Simulation summary

[LDA] indium monoselenide, 2D form: ionisation energy = 6.2 eV
[MACE-MPA-0 (machine-learned potential)] fluorite-type silica: atomic volume = 8 Å³/atom; vs experiment: SiO2 (P3221): volume = 12.54 Å³/atom (diffraction)
[LDA] TlSe-type InGaSe2 in I4/mcm, -1.5% biaxial strain in the (100) plane: theoretical band gap E_g = 0.0 eV
[LDA] copper gallium oxide in P4mm, tetragonal: electronic density of states near the Fermi level (within about 0.2 eV) = 0.345 states/eV per atom, Fermi-surface average of v_F = 5.349 10⁵ m/s